Computed values

Within PBEsol, Nb3CuN (space group Pm-3m, no. 221) is found to have a calculated energy band gap of 0.00 eV.
Within HSE06, CsMg2Cd2Bi3 (space group P4mm, no. 99) is found to have a calculated energy band gap of 0.48 eV.
Experiment gives unstrained ZrNi5 (AuBe5 type, F-43m) a band gap of 0 eV (a metal, no gap). Within AM05, ZrNi5 (space group Cmmm) (+1.6% uniaxial strain along [010]) is found to have a calculated energy band gap of 0.00 eV.
CsKWO2F4 (space group Cm) was studied in ωB97X, where its calculated energy band gap equals 9.87 eV.
In experiments on Mg3CdTe4 (alloy, F-43m), the band gap is 2.8 eV (film). Mg3CdTe4 (space group P-4m2, no. 115) was studied in HSE06, where its calculated energy band gap equals 2.71 eV.
ruthenium monoboride (space group P-6m2, no. 187) ((10-10)-plane biaxial strain: -2%) was studied in PBEsol, where its calculated energy band gap equals 0.00 eV.
VRh (space group P4/mmm, no. 123) (using the VPt cell parameters) was studied in PBEsol, where its calculated energy band gap equals 0.00 eV.
Within HSE06, Rb2HfBr4I2 (space group C2/m, no. 12) is found to have a calculated energy band gap of 3.84 eV.
Within HSE06, In3AlAs2P2 (space group Cmm2, no. 35) is found to have a calculated energy band gap of 1.41 eV.
Within revTPSS, AgGePSe (space group R3m) is found to have a calculated energy band gap of 0.00 eV.
SrSiSn3 (space group Fmm2, no. 42) was studied in HSE06, where its calculated energy band gap equals 0.00 eV.
SrGeSe2 (space group Cm, no. 8) was studied in r²SCAN0, where its calculated energy band gap equals 2.61 eV.